## FeCo3 [Cmmm], (001) in-plane biaxial strain of +2.4%
LDA results
cell volume per atom: 10.3 A^3/atom

## SnPSe3 [P21/c]
PBE results
cell volume per atom: 27.2 A^3/atom
measured: volume = 25.25 Å³/atom (diffraction)

## anatase HfO2 [I41/amd], +0.5% biaxial strain in the (001) plane
vdW-DF results
cell volume per atom: 14.6 A^3/atom
measured: unstrained HfO2 (P21/c): volume = 11.53 Å³/atom (diffraction)

## InGa2BN4 [Cm], under an applied pressure of 10 GPa
GFN1-xTB (tight binding) results
cell volume per atom: 10.9 A^3/atom

## LiAgF3 [R3c]
PBE+D4 results
cell volume per atom: 12.6 A^3/atom

## GeSiO4 [P21/c]
r²SCAN results
cell volume per atom: 8.5 A^3/atom

## HfTi3Al2C2 [P3m1]
r²SCAN results
cell volume per atom: 14.6 A^3/atom

## LiBiSn2O6 [P4/mmm]
PBE results
cell volume per atom: 13.4 A^3/atom

## Ni8Ge3Si [Pmm2], +1.5% axial strain in the [010] direction
r²SCAN results
cell volume per atom: 11.4 A^3/atom

## Ba3SnTi2O9 [P4/mmm], (100) in-plane biaxial strain of -1%
r2SCAN+D3(BJ)-ATM results
cell volume per atom: 12.9 A^3/atom

## AuCo3Sn4 [C2/m]
PET-OMat-S (machine-learned potential) results
cell volume per atom: 18.5 A^3/atom

## CoSbO3 [P4mm], (001) in-plane biaxial strain of +0.8%
rev-vdW-DF2 results
cell volume per atom: 12.7 A^3/atom